Computed values

1. AlBGa₂N₄ (Pm), under biaxial strain of -2% in the (001) plane: GW (G0W0@PBE) calculated band gap 3.54 eV
2. SnSi3Ge4 (P3m1), +3.6% biaxial strain in the (0001) plane: PBE calculated band gap 0.00 eV
3. AuKO₆Se (P312), 12 GPa: LDA calculated band gap 1.55 eV
4. ilmenite-type GeMgO₃: PBE0@PBE calculated band gap 6.49 eV [experiment: GeMgO3 (Pbca): optical gap = 5.68 eV (polycrystal, 295 K, diffuse reflectance)]
5. ordered Si₀.₅Ge₀.₅ (P6₃mc): LAK calculated band gap 0.79 eV [experiment: Si0.5Ge0.5 (alloy, amorphous): optical gap = 1.45 eV (film, hydrogenated a-Si,Ge:H, about 50 at.% Ge, glow discharge, Tauc plot)]
6. CuAu-ordered Al₀.₅Ga₀.₅N, under biaxial strain of -2% in the (001) plane: r2SCAN+D3(BJ) calculated band gap 3.52 eV
7. TaTiC2 (P4/mmm), +2.4% uniaxial strain along [100]: LDA calculated band gap 0.00 eV
8. CuMgO₂ (P-6m2): r2SCAN+D4 (remark: doubtful: a missing or small moment may come from starting with too little spin, or none) calculated band gap 0.00 eV
9. Ge₅Si (P3m1), 1.5 GPa: PBE calculated band gap 0.18 eV
10. Ni4Bi3Sb (P-3m1), P-3m1 order with 50% unlike pairs: PBEsol calculated band gap 0.00 eV
11. ordered NiSi₀.₂₅Ge₀.₇₅ (Pm), +2.4% (010) biaxial strain, out-of-plane dimension fixed: PBE calculated band gap 0.00 eV
12. ordered WS₀.₂₅Se₁.₇₅ (P3m1), under biaxial strain of +0.8% in the (0001) plane: rev-vdW-DF2 calculated band gap 0.73 eV